Calculated properties

## cubic diamond (C)
DFT-r2SCAN results
remark: without LO-TO splitting
highest zone-center phonon: 1323 cm-1
expt.: highest zone-centre phonon = 1332.3 cm⁻¹ (diamond, Raman)

## FeCoF4 [Cmmm], -2.4% uniaxial strain along [010], other dimensions held
vdW-DF-C09 results
remark: without LO-TO splitting
highest zone-center phonon: 500 cm-1

## low cristobalite (SiO₂)
DFT-PBE results
remark: without LO-TO splitting
highest zone-center phonon: 1173 cm-1
expt.: highest zone-centre phonon = 1196 cm⁻¹ (powder, infrared spectroscopy)

## rhombohedral Ba₂OTe [R-3m]
SevenNet-0 (machine-learned potential) results
remark: without LO-TO splitting
highest zone-center phonon: 203 cm-1